Computed values

DFT-PBE run on rock-salt boron nitride finished: calculated lowest direct bandgap = 5.878 eV; vs measured: BN (hexagonal (h-BN), P63/mmc): smallest direct gap 6.4 eV (film, 300 K, photocurrent spectroscopy)
HSE06@PBE run on orthorhombic ordered Sn0.5Si0.5O2 [Pmma] finished: calculated lowest direct bandgap = 4.244 eV
DFT-HSE06 run on BiSbI6, sheet finished: calculated lowest direct bandgap = 3.050 eV
DFT (LDA) run on monoclinic ordered Ta0.25Nb0.75N [C2] finished: calculated lowest direct bandgap = 0.645 eV
HSE06@PBE run on YAH (yttrium orthoaluminate), uniaxial [1-100] strain of -2.4%, laterally clamped finished: calculated lowest direct bandgap = 5.921 eV
HSE06@PBE run on tetragonal ZnSn3O4 [P4mm] finished: calculated lowest direct bandgap = 2.296 eV
PBE0@PBE run on rhombohedral LiBiO3 (lithium bismuthate) [R-3c], same cell size and shape as LiNbO3 finished: calculated lowest direct bandgap = 3.240 eV; vs measured: unstrained LiBiO3 (Pccn): optical gap 1.8 eV (diffuse reflectance)
DFT-PBEsol run on Mo2S3Se, sheet, +1% biaxial strain in its plane finished: calculated lowest direct bandgap = 1.629 eV